Computed values

Cu3Au-type MnNi3, ε_[001] = +1%, uniaxial; r2SCAN+rVV10; average volume per atom 11.1 Å^3/atom; vs expt.: unstrained MnNi3 (Pm-3m): volume 11.60 Å³/atom (diffraction)
MgSn2 (space group R-3m); hybrid DFT (HSE06); computed band gap 0.00 eV